Relaxed structures from a DFT study of interstitial Zn in C (Fd-3m)

They can include metastable forms and reference structures, such as a clean host or a free molecule. Learned potentials proposed many of the starting structures, and made any amorphous part.

A periodic cell (C280Zn, charge +2), relaxed in r2SCAN with forces of up to 0.11 eV/Å left:
281
Lattice="0 -7.1195 10.6792 -7.1195 -10.6792 0 10.6792 0 -7.1195" pbc="T T T"
C 4.033 -10.239 -6.647
C 9.35 -1.363 -6.647
C 3.128 -9.346 -5.763
C 4.896 -7.564 -5.784
C 6.675 -5.786 -5.786
C 8.455 -4.012 -5.782
C 8.456 -0.459 -5.763
C 2.227 -10.236 -4.884
C 4.011 -8.452 -4.887
C 5.784 -6.674 -4.898
C 7.564 -4.897 -4.896
C 5.783 -3.115 -4.897
C 9.346 -3.123 -4.89
C 7.563 -1.341 -4.886
C 3.117 -11.123 -4.002
C 1.333 -9.342 -3.999
C 4.896 -9.345 -4.003
C 3.112 -7.563 -4.003
C 6.672 -7.566 -4.012
C 4.89 -5.785 -4.012
C 6.672 -4.005 -4.011
C 4.896 -2.225 -4.005
C 8.455 -2.225 -4.005
C 6.672 -0.445 -4
C 2.225 -12.007 -3.12
C 0.443 -10.232 -3.114
C 4.005 -10.233 -3.114
C 2.222 -8.453 -3.113
C 5.783 -8.457 -3.121
C 0.443 -6.673 -3.111
C 3.997 -6.674 -3.122
C 7.561 -6.678 -3.127
C 2.225 -4.894 -3.115
C 5.776 -4.894 -3.127
C 4.006 -3.116 -3.117
C 7.562 -3.109 -3.124
C 5.783 -1.335 -3.114
C 3.118 -12.889 -2.24
C -2.224 -11.123 -2.224
C 1.334 -11.117 -2.228
C 4.895 -11.123 -2.228
C -0.446 -9.342 -2.223
C 3.111 -9.344 -2.227
C 1.332 -7.564 -2.224
C 4.879 -7.568 -2.24
C -0.445 -5.785 -2.222
C 3.108 -5.786 -2.229
C 6.659 -5.787 -2.249
C 1.338 -4.011 -2.223
C 4.892 -4.006 -2.229
C 8.456 -3.99 -2.248
C 3.121 -2.229 -2.225
C 6.674 -2.222 -2.228
C 2.23 -13.766 -1.363
C 7.56 -8.48 -1.362
C 5.757 -6.679 -1.363
C 7.548 -4.879 -1.38
C 0.443 -12.003 -1.343
C 4.007 -12.008 -1.339
C -1.336 -10.232 -1.335
C 2.222 -10.231 -1.337
C 5.782 -10.24 -1.338
C -3.111 -8.453 -1.333
C 0.443 -8.453 -1.335
C 3.996 -8.457 -1.339
C -1.334 -6.675 -1.333
C 2.221 -6.676 -1.336
C 0.446 -4.899 -1.333
C 3.996 -4.895 -1.343
C 2.232 -3.123 -1.336
C 5.782 -3.113 -1.339
C 4.008 -1.335 -1.335
C 8.453 -5.781 -0.605
C 3.176 -14.621 -0.507
C 1.336 -12.881 -0.46
C 6.614 -7.624 -0.505
C 4.872 -5.787 -0.46
C 4.91 -12.889 -0.449
C -3.998 -11.126 -0.443
C -0.447 -11.118 -0.447
C 3.113 -11.12 -0.449
C 4.879 -9.358 -0.449
C -2.223 -9.342 -0.444
C 1.332 -9.343 -0.446
C -3.999 -7.563 -0.443
C -0.445 -7.564 -0.445
C 3.107 -7.567 -0.448
C -2.223 -5.786 -0.444
C 1.334 -5.787 -0.445
C -0.442 -4.012 -0.442
C 3.113 -4.007 -0.446
C 6.671 -4.001 -0.449
C 1.35 -2.24 -0.441
C 4.893 -2.222 -0.445
C 7.438 -6.792 0.33
C 9.464 -4.766 0.324
C 0.43 -13.75 0.429
C 4.033 -13.766 0.44
C -1.342 -12.004 0.443
C 2.226 -12.002 0.441
C 5.792 -12.008 0.445
C -3.112 -10.232 0.445
C 0.443 -10.231 0.444
C 3.997 -10.238 0.444
C -1.334 -8.453 0.444
C 2.22 -8.456 0.443
C 5.757 -8.481 0.44
C -3.112 -6.674 0.446
C 0.445 -6.676 0.444
C 3.992 -6.679 0.441
C -1.333 -4.899 0.446
C 2.224 -4.898 0.443
C 5.742 -4.881 0.429
C 0.449 -3.124 0.448
C 3.997 -3.109 0.443
C 2.231 -1.337 0.448
C -4.884 -8.453 0.452
C 1.337 -14.527 1.331
C -4.007 -12.902 1.336
C -0.459 -12.881 1.336
C 3.128 -12.882 1.333
C -5.77 -11.127 1.35
C -2.228 -11.118 1.335
C 1.332 -11.118 1.334
C 4.894 -11.124 1.334
C 6.66 -9.366 1.334
C -3.999 -9.344 1.338
C -0.446 -9.342 1.333
C 3.107 -9.347 1.334
C 8.452 -7.722 1.339
C -2.223 -7.565 1.333
C 1.333 -7.565 1.333
C 4.871 -7.579 1.333
C -0.444 -5.787 1.334
C 3.109 -5.786 1.333
C 6.52 -5.787 1.334
Zn 8.465 -5.788 1.326
C 10.394 -5.781 1.336
C 1.337 -4.009 1.335
C 4.874 -3.991 1.336
C -0.441 -2.241 1.349
C 4.049 -15.558 2.24
C -1.36 -13.768 2.228
C 2.239 -13.75 2.239
C -6.671 -12.017 2.231
C -3.12 -12.008 2.224
C 0.441 -12.002 2.228
C 4.009 -12.005 2.227
C -4.888 -10.233 2.231
C -1.335 -10.232 2.223
C 2.222 -10.232 2.225
C 5.778 -10.243 2.227
C -3.113 -8.454 2.223
C 0.445 -8.455 2.222
C 3.993 -8.462 2.226
C 7.549 -8.499 2.241
C -1.334 -6.676 2.221
C 2.224 -6.677 2.222
C 5.741 -6.69 2.24
C 0.447 -4.898 2.222
C 3.995 -4.893 2.226
C 2.224 -3.115 2.224
C 0.329 -15.462 2.339
C 9.459 -6.794 2.353
C 3.117 -14.681 3.117
C -5.782 -12.904 3.114
C -2.238 -12.89 3.118
C 1.332 -12.881 3.129
C 4.897 -12.902 3.114
C -4.004 -11.124 3.115
C -0.447 -11.117 3.117
C 3.114 -11.118 3.116
C 6.673 -11.13 3.117
C 8.456 -9.368 3.131
C -2.224 -9.347 3.109
C 1.333 -9.343 3.114
C 4.891 -9.346 3.115
C -0.444 -7.566 3.109
C 3.109 -7.566 3.116
C 6.67 -7.568 3.119
C -2.225 -5.787 3.108
C 1.338 -5.786 3.109
C 4.873 -5.783 3.128
C -0.441 -4.007 3.112
C 3.112 -4.002 3.113
C -0.502 -14.626 3.171
C 1.336 -16.467 3.27
C -1.36 -15.569 4.031
C 2.239 -15.559 4.047
C -3.12 -13.791 4.007
C 0.44 -13.768 4.031
C 4.006 -13.791 4.006
C -4.894 -12.014 4.005
C -1.337 -12.008 4.006
C 2.225 -12.003 4.012
C 5.784 -12.015 4.006
C -3.114 -10.24 3.998
C 0.445 -10.23 4.006
C 4.003 -10.232 4.006
C 7.564 -10.245 4.012
C -1.333 -8.461 3.994
C 2.223 -8.455 4.005
C 5.781 -8.458 4.008
C 0.452 -6.677 3.994
C 3.997 -6.676 4.011
C 7.549 -6.69 4.049
C -1.332 -4.893 3.993
C 2.231 -4.895 3.998
C 0.449 -3.112 3.998
C -0.46 -16.461 4.917
C -2.237 -14.68 4.909
C 1.332 -14.669 4.916
C -4.003 -12.901 4.894
C -0.449 -12.89 4.909
C 3.113 -12.9 4.896
C -2.225 -11.126 4.893
C 1.334 -11.117 4.899
C 4.893 -11.124 4.893
C -4.008 -9.358 4.881
C -0.445 -9.344 4.893
C 3.114 -9.343 4.896
C 6.674 -9.347 4.897
C -2.227 -7.579 4.872
C 1.336 -7.563 4.893
C 4.892 -7.564 4.898
C -0.431 -5.783 4.872
C 3.115 -5.784 4.895
C 1.35 -4.001 4.88
C -1.321 -6.688 5.742
C -3.119 -15.573 5.792
C 0.441 -15.57 5.797
C -4.888 -13.79 5.782
C -1.337 -13.79 5.793
C 2.224 -13.786 5.793
C -3.113 -12.015 5.785
C 0.446 -12.008 5.792
C 4.003 -12.012 5.782
C -1.333 -10.241 5.779
C 2.226 -10.232 5.786
C 0.447 -8.456 5.784
C 4.006 -8.456 5.785
C 2.234 -6.676 5.78
C 5.777 -6.675 5.795
C 0.472 -4.89 5.757
C -2.228 -16.463 6.682
C -4.001 -14.68 6.676
C -0.448 -14.681 6.682
C -2.224 -12.902 6.678
C 1.333 -12.9 6.681
C -4.003 -11.126 6.672
C -0.444 -11.126 6.677
C 3.115 -11.123 6.674
C -2.227 -9.365 6.661
C 1.338 -9.345 6.677
C -0.443 -7.565 6.674
C 3.12 -7.566 6.675
C 1.356 -5.782 6.661
C -3.113 -17.354 7.567
C -4.883 -15.57 7.563
C -1.336 -15.572 7.569
C -3.111 -13.792 7.567
C -1.333 -12.016 7.568
C -3.116 -10.245 7.563
C 0.453 -10.243 7.565
C -1.321 -8.496 7.552
C 2.236 -8.462 7.564
C 0.488 -6.688 7.552
C -3.999 -16.463 8.457
C -5.761 -14.668 8.453
C -2.224 -14.683 8.457
C -3.998 -12.901 8.456
C -2.223 -11.129 8.457
C -0.43 -9.366 8.458
C 1.358 -7.579 8.458
C -4.882 -17.357 9.348
C -4.884 -13.786 9.346
C -3.112 -12.015 9.347
C -1.331 -10.246 9.349
C 0.472 -8.482 9.35
C -5.761 -16.465 10.249
C -0.384 -7.625 10.296

A periodic cell (C280Zn), relaxed in r2SCAN:
281
Lattice="0 -7.1195 10.6792 -7.1195 -10.6792 0 10.6792 0 -7.1195" pbc="T T T"
C 4.004 -10.232 -6.672
C 9.365 -1.364 -6.673
C 3.116 -9.335 -5.781
C 4.899 -7.559 -5.783
C 6.676 -5.786 -5.784
C 8.455 -4.012 -5.783
C 8.477 -0.502 -5.796
C 2.216 -10.219 -4.904
C 4.011 -8.446 -4.89
C 5.789 -6.672 -4.892
C 7.566 -4.899 -4.892
C 5.787 -3.124 -4.892
C 9.348 -3.124 -4.893
C 7.568 -1.369 -4.891
C 3.108 -11.117 -4.009
C 1.377 -9.3 -3.963
C 4.896 -9.34 -4.004
C 6.676 -7.564 -4.005
C 3.141 -7.543 -3.992
C 4.906 -5.778 -4
C 6.677 -4.011 -4.001
C 4.886 -2.243 -3.999
C 8.457 -2.24 -4.002
C 6.66 -0.505 -3.982
C 2.222 -12.013 -3.121
C 0.435 -10.219 -3.125
C 4 -10.227 -3.116
C 5.787 -8.453 -3.115
C 2.26 -8.439 -3.08
C 4.02 -6.665 -3.105
C 7.566 -6.677 -3.114
C 2.234 -4.875 -3.101
C 5.791 -4.896 -3.109
C 4.005 -3.118 -3.107
C 7.566 -3.124 -3.111
C 5.783 -1.366 -3.093
C 0.455 -6.602 -3.049
C 3.113 -12.904 -2.23
C -2.225 -11.128 -2.223
C 1.331 -11.118 -2.235
C 4.885 -11.12 -2.233
C -0.445 -9.334 -2.229
C 3.128 -9.336 -2.213
C 4.902 -7.562 -2.221
C 1.344 -7.543 -2.203
C 3.12 -5.777 -2.217
C 6.679 -5.787 -2.223
C -0.445 -5.742 -2.188
C 1.338 -3.99 -2.214
C 4.896 -4.008 -2.219
C 8.456 -4.01 -2.225
C 3.116 -2.221 -2.222
C 6.673 -2.241 -2.213
C 2.226 -13.795 -1.341
C 0.444 -12.011 -1.342
C 3.999 -12.014 -1.341
C -1.336 -10.228 -1.342
C 2.224 -10.231 -1.339
C 5.779 -10.238 -1.345
C -3.117 -8.453 -1.335
C 4.012 -8.456 -1.332
C 7.565 -8.456 -1.339
C 0.446 -8.446 -1.333
C -1.337 -6.666 -1.327
C 2.228 -6.666 -1.326
C 5.789 -6.676 -1.335
C 0.443 -4.872 -1.316
C 4.008 -4.894 -1.33
C 7.568 -4.898 -1.334
C 2.229 -3.107 -1.329
C 5.786 -3.123 -1.327
C 4.004 -1.334 -1.331
C 3.122 -14.686 -0.455
C 1.337 -12.902 -0.454
C -0.446 -11.114 -0.457
C 3.109 -11.128 -0.452
C 4.895 -9.357 -0.457
C 1.333 -9.341 -0.45
C 6.675 -7.571 -0.451
C 4.888 -12.906 -0.449
C -4.005 -11.123 -0.442
C -2.227 -9.342 -0.448
C -4.006 -7.563 -0.445
C -0.449 -7.56 -0.445
C 3.114 -7.566 -0.449
C -2.228 -5.784 -0.44
C 1.327 -5.777 -0.445
C 4.895 -5.789 -0.446
C 8.458 -5.788 -0.448
C -0.442 -3.997 -0.431
C 3.115 -4.003 -0.443
C 6.677 -4.01 -0.443
C 1.338 -2.222 -0.439
C 4.896 -2.224 -0.444
C 0.451 -13.79 0.434
C 4.004 -13.795 0.442
C -1.333 -11.998 0.429
C 2.223 -12.015 0.439
C 5.781 -12.019 0.439
C -3.115 -10.232 0.444
C 0.444 -10.229 0.436
C 4 -10.243 0.435
C -4.894 -8.452 0.446
C -1.338 -8.453 0.443
C 2.221 -8.457 0.439
C 5.782 -8.482 0.419
C -3.116 -6.675 0.447
C 0.439 -6.675 0.444
C 3.997 -6.687 0.43
C 7.565 -6.68 0.443
C -1.335 -4.896 0.45
C 2.211 -4.898 0.433
C 5.786 -4.901 0.446
C 9.359 -4.895 0.429
C 2.227 -1.334 0.45
C 0.453 -3.116 0.454
C 4.008 -3.117 0.45
C 1.364 -14.687 1.307
C -4.002 -12.906 1.341
C -0.443 -12.874 1.305
C 3.118 -12.903 1.33
C -5.784 -11.121 1.337
C -2.226 -11.121 1.332
C 1.333 -11.118 1.325
C 4.891 -11.134 1.326
C 3.107 -9.356 1.324
C 6.672 -9.376 1.308
C -4.005 -9.342 1.334
C -0.45 -9.345 1.33
C -2.226 -7.564 1.334
C 1.323 -7.571 1.328
C 4.888 -7.61 1.291
C 8.452 -7.574 1.329
C -0.447 -5.787 1.336
C 3.081 -5.792 1.303
C 6.67 -5.793 1.329
C 10.234 -5.786 1.335
C 1.337 -4.009 1.337
C 4.9 -4.013 1.335
C -0.434 -2.237 1.337
C 4 -15.573 2.23
C -1.305 -13.761 2.2
C 2.236 -13.785 2.219
C -6.676 -12.012 2.224
C -3.112 -12.014 2.227
C 0.451 -11.996 2.214
C 4.006 -12.016 2.22
C 5.78 -10.254 2.212
C -4.894 -10.231 2.225
C -1.338 -10.232 2.222
C 2.221 -10.237 2.217
C -3.115 -8.453 2.224
C 0.435 -8.46 2.22
C 3.991 -8.48 2.209
C 7.56 -8.505 2.184
C -1.336 -6.677 2.225
C 2.205 -6.69 2.214
C 5.758 -6.742 2.169
C 9.343 -6.678 2.228
C 0.444 -4.899 2.225
C 3.966 -4.934 2.186
C 7.596 -4.879 2.197
C 2.227 -3.119 2.229
C -0.276 -14.53 2.99
C 6.666 -7.661 3.039
C 4.74 -5.968 2.962
C 1.321 -16.473 3.12
C 3.115 -14.679 3.117
C -5.788 -12.903 3.115
C -2.219 -12.898 3.121
C 1.372 -12.854 3.111
C 4.897 -12.905 3.114
C -4.006 -11.121 3.114
C -0.448 -11.12 3.111
C 3.121 -11.117 3.109
C 6.674 -11.133 3.112
C 1.318 -9.357 3.11
C 4.883 -9.374 3.099
C 8.458 -9.361 3.11
C -2.227 -9.343 3.112
C -0.449 -7.568 3.112
C 3.068 -7.611 3.107
C -2.224 -5.788 3.115
C 1.329 -5.792 3.111
C -0.445 -4.01 3.114
C 3.113 -4.015 3.119
Zn -1.411 -15.561 3.929
C 7.584 -6.858 3.922
C 2.226 -15.56 4.024
C -3.14 -13.763 4.033
C 4.012 -13.785 4.008
C 0.505 -13.721 3.989
C -4.91 -12.001 4.003
C -1.335 -12.005 4.007
C 2.249 -11.986 4.002
C 5.787 -12.017 4.005
C -3.116 -10.231 4.003
C 0.436 -10.237 4.003
C 4.001 -10.245 3.999
C 7.566 -10.248 4.003
C -1.337 -8.456 4.003
C 2.195 -8.482 3.998
C 5.764 -8.508 3.981
C 0.441 -6.68 4.002
C 3.946 -6.742 3.976
C -1.333 -4.9 4.005
C 2.221 -4.901 4.002
C 0.443 -3.117 4.001
C 6.592 -6.332 4.814
C 1.434 -14.556 4.911
C -4.033 -12.877 4.894
C -0.441 -12.879 4.902
C 3.152 -12.864 4.901
C -2.228 -11.117 4.895
C 1.333 -11.119 4.897
C 4.903 -11.121 4.895
C 3.087 -9.373 4.893
C 6.671 -9.367 4.889
C -4.005 -9.345 4.891
C -0.448 -9.343 4.894
C 4.816 -7.663 4.885
C -2.224 -7.567 4.893
C 1.326 -7.572 4.892
C -0.446 -5.789 4.893
C 3.105 -5.793 4.888
C 1.333 -4.007 4.892
C -0.214 -15.831 5.127
C -2.352 -14.532 5.063
C -3.145 -15.56 5.815
C -4.906 -13.793 5.787
C -1.353 -13.721 5.845
C 2.291 -13.722 5.799
C -3.123 -11.999 5.788
C 0.447 -11.997 5.793
C 4.026 -11.995 5.79
C -1.336 -10.229 5.785
C 2.213 -10.242 5.787
C 0.441 -8.455 5.785
C 3.962 -8.506 5.781
C 5.699 -6.861 5.804
C -1.335 -6.678 5.783
C 2.219 -6.679 5.783
C 0.447 -4.898 5.779
C 0.633 -15.314 5.975
C -2.223 -16.474 6.66
C -4.035 -14.688 6.703
C -2.23 -12.853 6.713
C 1.352 -12.865 6.695
C -4.011 -11.125 6.667
C -0.445 -11.109 6.684
C 3.119 -11.117 6.681
C -2.226 -9.345 6.672
C 1.332 -9.342 6.678
C -0.447 -7.566 6.675
C 3.106 -7.573 6.672
C 1.33 -5.787 6.676
C -0.432 -14.556 6.775
C -3.115 -17.357 7.563
C -4.911 -15.574 7.58
C -1.32 -15.559 7.565
C -3.123 -13.786 7.576
C -1.338 -11.982 7.591
C -3.118 -10.245 7.553
C 0.445 -10.224 7.572
C -1.335 -8.455 7.563
C 2.221 -8.453 7.568
C 0.443 -6.677 7.566
C -4.008 -16.465 8.456
C -5.794 -14.685 8.463
C -2.228 -14.678 8.456
C -4.009 -12.903 8.458
C -2.226 -11.113 8.465
C -0.445 -9.34 8.46
C 1.334 -7.564 8.457
C -4.896 -17.354 9.348
C -4.897 -13.794 9.346
C -3.116 -12.015 9.347
C 0.447 -8.452 9.349
C -1.333 -10.233 9.352
C -5.786 -16.462 10.237
C -0.442 -7.567 10.238

A periodic cell (C280Zn, charge -2), relaxed in r2SCAN with forces of up to 0.11 eV/Å left:
281
Lattice="0 -7.1195 10.6792 -7.1195 -10.6792 0 10.6792 0 -7.1195" pbc="T T T"
C 4.006 -10.231 -6.67
C 9.368 -1.365 -6.668
C 3.116 -9.336 -5.782
C 4.899 -7.559 -5.782
C 6.676 -5.786 -5.782
C 8.457 -4.011 -5.78
C 8.483 -0.499 -5.798
C 2.22 -10.214 -4.902
C 4.011 -8.444 -4.89
C 5.788 -6.671 -4.891
C 7.566 -4.898 -4.891
C 5.786 -3.127 -4.893
C 9.351 -3.125 -4.89
C 7.568 -1.373 -4.894
C 3.107 -11.113 -4.007
C 1.387 -9.277 -3.973
C 4.894 -9.338 -4.002
C 6.676 -7.563 -4.003
C 3.141 -7.536 -3.992
C 4.906 -5.775 -3.997
C 6.677 -4.01 -4
C 4.88 -2.252 -3.998
C 8.457 -2.24 -4.004
C 6.643 -0.521 -3.998
C 2.219 -12.01 -3.122
C 0.426 -10.204 -3.147
C 3.998 -10.222 -3.113
C 5.786 -8.451 -3.113
C 2.262 -8.429 -3.08
C 4.021 -6.662 -3.104
C 7.567 -6.676 -3.112
C 2.236 -4.872 -3.1
C 5.792 -4.895 -3.107
C 4.004 -3.122 -3.105
C 7.568 -3.124 -3.109
C 5.778 -1.371 -3.097
C 0.464 -6.57 -3.03
C 3.112 -12.902 -2.23
C -2.23 -11.128 -2.227
C 1.324 -11.112 -2.245
C 4.881 -11.114 -2.231
C -0.446 -9.327 -2.235
C 3.127 -9.328 -2.211
C 4.902 -7.56 -2.218
C 1.346 -7.53 -2.197
C 3.121 -5.775 -2.214
C 6.679 -5.786 -2.22
C -0.44 -5.728 -2.176
C 1.338 -3.989 -2.208
C 4.897 -4.009 -2.215
C 8.458 -4.01 -2.222
C 3.115 -2.224 -2.218
C 6.671 -2.241 -2.215
C 2.228 -13.793 -1.34
C 0.442 -12.009 -1.346
C 3.998 -12.013 -1.34
C -1.335 -10.224 -1.348
C 2.219 -10.227 -1.343
C 5.778 -10.237 -1.342
C -3.115 -8.452 -1.336
C 4.012 -8.454 -1.329
C 7.565 -8.456 -1.335
C 0.446 -8.442 -1.336
C -1.333 -6.661 -1.323
C 2.231 -6.663 -1.319
C 5.79 -6.676 -1.331
C 0.443 -4.867 -1.305
C 4.01 -4.894 -1.326
C 7.569 -4.899 -1.331
C 2.229 -3.108 -1.324
C 5.788 -3.123 -1.324
C 4.005 -1.335 -1.331
C 3.124 -14.687 -0.455
C 1.336 -12.901 -0.455
C -0.449 -11.111 -0.461
C 3.108 -11.125 -0.454
C 4.895 -9.355 -0.457
C 1.331 -9.337 -0.451
C 4.89 -12.907 -0.448
C -4.004 -11.124 -0.44
C -2.227 -9.342 -0.45
C -4.006 -7.565 -0.445
C -0.448 -7.558 -0.444
C 3.117 -7.562 -0.444
C 6.676 -7.572 -0.446
C -2.225 -5.782 -0.439
C 1.33 -5.773 -0.438
C 4.897 -5.788 -0.441
C 8.46 -5.788 -0.445
C -0.441 -3.992 -0.425
C 3.117 -4.004 -0.437
C 6.677 -4.011 -0.44
C 1.339 -2.223 -0.434
C 4.896 -2.225 -0.441
C 0.451 -13.791 0.435
C 4.004 -13.795 0.442
C -1.33 -11.997 0.429
C 2.222 -12.013 0.438
C 5.782 -12.02 0.439
C -3.116 -10.231 0.445
C 0.442 -10.228 0.435
C 4 -10.242 0.435
C -4.895 -8.452 0.446
C -1.339 -8.452 0.442
C 2.221 -8.455 0.44
C 5.781 -8.484 0.423
C -3.115 -6.674 0.447
C 0.441 -6.673 0.446
C 4.002 -6.686 0.437
C 7.565 -6.679 0.446
C 2.214 -4.898 0.441
C 9.363 -4.894 0.43
C -1.334 -4.894 0.453
C 5.789 -4.902 0.451
C 0.453 -3.115 0.461
C 4.012 -3.119 0.456
C 2.228 -1.334 0.453
C 1.366 -14.691 1.306
C -4 -12.906 1.344
C -0.446 -12.874 1.307
C 3.116 -12.905 1.329
C -5.785 -11.122 1.34
C -2.226 -11.121 1.331
C 1.332 -11.118 1.326
C 4.892 -11.137 1.324
C 3.108 -9.354 1.324
C 6.673 -9.374 1.311
C -4.007 -9.341 1.335
C -0.451 -9.344 1.329
C -2.228 -7.564 1.335
C 1.324 -7.569 1.33
C 4.894 -7.609 1.297
C 8.45 -7.575 1.333
C -0.446 -5.786 1.338
C 3.087 -5.789 1.31
C 6.672 -5.793 1.337
C 10.235 -5.787 1.337
C 1.34 -4.007 1.341
C 4.904 -4.015 1.344
C -0.43 -2.237 1.341
C 4 -15.572 2.232
C -1.299 -13.765 2.206
C 2.235 -13.787 2.22
C -6.676 -12.012 2.229
C -3.111 -12.013 2.23
C 0.45 -11.998 2.217
C 4.004 -12.018 2.218
C 5.78 -10.257 2.21
C -4.895 -10.23 2.227
C -1.338 -10.233 2.221
C 2.221 -10.237 2.216
C -3.116 -8.454 2.226
C 0.435 -8.46 2.219
C 3.993 -8.481 2.21
C 7.559 -8.505 2.192
C -1.336 -6.677 2.226
C 2.207 -6.69 2.217
C 5.758 -6.738 2.181
C 9.341 -6.678 2.232
C 0.447 -4.9 2.228
C 3.976 -4.937 2.201
C 7.597 -4.873 2.201
C 2.231 -3.119 2.234
C -0.283 -14.543 2.992
C 4.751 -5.963 2.98
C 1.32 -16.472 3.127
C 3.113 -14.681 3.119
C -5.786 -12.901 3.118
C -2.22 -12.899 3.124
C 1.369 -12.86 3.116
C 4.896 -12.904 3.114
C -4.009 -11.12 3.117
C -0.45 -11.121 3.113
C 3.119 -11.12 3.109
C 6.673 -11.135 3.112
C 1.316 -9.359 3.11
C 4.883 -9.38 3.096
C 8.459 -9.361 3.114
C -2.227 -9.344 3.114
C 6.67 -7.657 3.05
C -0.449 -7.568 3.113
C 3.066 -7.614 3.108
C -2.224 -5.788 3.117
C 1.331 -5.793 3.115
C -0.441 -4.01 3.117
C 3.117 -4.014 3.126
C 7.595 -6.846 3.935
Zn -1.367 -15.574 3.974
C 2.223 -15.561 4.024
C -3.143 -13.758 4.041
C 4.012 -13.786 4.009
C 0.497 -13.735 3.987
C -4.915 -11.997 4.009
C -1.335 -12.008 4.008
C 2.246 -11.988 4.002
C 5.786 -12.018 4.006
C 7.565 -10.25 4.003
C -3.117 -10.232 4.005
C 0.435 -10.239 4.003
C 3.998 -10.249 3.998
C -1.337 -8.456 4.004
C 2.193 -8.487 3.999
C 5.761 -8.521 3.979
C 0.441 -6.681 4.005
C 3.946 -6.748 3.974
C -1.333 -4.899 4.006
C 2.226 -4.904 4.005
C 0.446 -3.116 4.004
C 6.615 -6.332 4.833
C 1.427 -14.576 4.911
C -4.037 -12.873 4.891
C -0.445 -12.882 4.904
C 3.15 -12.864 4.903
C -2.228 -11.118 4.898
C 1.328 -11.123 4.898
C 4.901 -11.124 4.896
C 3.077 -9.385 4.895
C 6.673 -9.371 4.89
C -4.006 -9.344 4.894
C -0.45 -9.346 4.896
C 4.801 -7.7 4.878
C -2.224 -7.567 4.895
C 1.326 -7.575 4.894
C -0.444 -5.789 4.894
C 3.11 -5.797 4.891
C 1.336 -4.009 4.893
C -2.358 -14.525 5.051
C -0.401 -15.917 5.459
C -3.132 -15.557 5.81
C -4.903 -13.793 5.787
C -1.35 -13.722 5.843
C 2.286 -13.721 5.794
C -3.124 -12 5.791
C 0.445 -11.999 5.793
C 4.026 -11.996 5.79
C 2.208 -10.25 5.789
C -1.338 -10.23 5.788
C 0.439 -8.458 5.787
C 3.946 -8.525 5.779
C 5.676 -6.921 5.765
C -1.334 -6.678 5.785
C 2.22 -6.683 5.784
C 0.45 -4.897 5.78
C 0.658 -15.291 5.957
C -2.195 -16.479 6.639
C -4.027 -14.695 6.703
C -2.222 -12.855 6.713
C 1.353 -12.856 6.7
C -4.009 -11.124 6.669
C -0.447 -11.111 6.686
C 3.119 -11.118 6.685
C -2.227 -9.345 6.675
C 1.328 -9.347 6.68
C -0.447 -7.568 6.678
C 3.1 -7.582 6.673
C 1.331 -5.789 6.677
C -0.387 -14.544 6.786
C -3.125 -17.365 7.56
C -4.91 -15.575 7.58
C -1.308 -15.553 7.562
C -3.116 -13.788 7.577
C -1.339 -11.98 7.595
C -3.119 -10.243 7.558
C 0.444 -10.227 7.574
C -1.335 -8.456 7.567
C 2.219 -8.46 7.569
C 0.444 -6.678 7.568
C -4.007 -16.468 8.455
C -5.793 -14.687 8.462
C -2.222 -14.677 8.461
C -4.007 -12.906 8.457
C -2.225 -11.113 8.467
C -0.445 -9.342 8.463
C 1.334 -7.567 8.459
C -4.894 -17.354 9.348
C -4.898 -13.794 9.347
C -3.116 -12.015 9.348
C -1.333 -10.232 9.356
C 0.448 -8.453 9.351
C -5.786 -16.463 10.237
C -0.441 -7.569 10.241
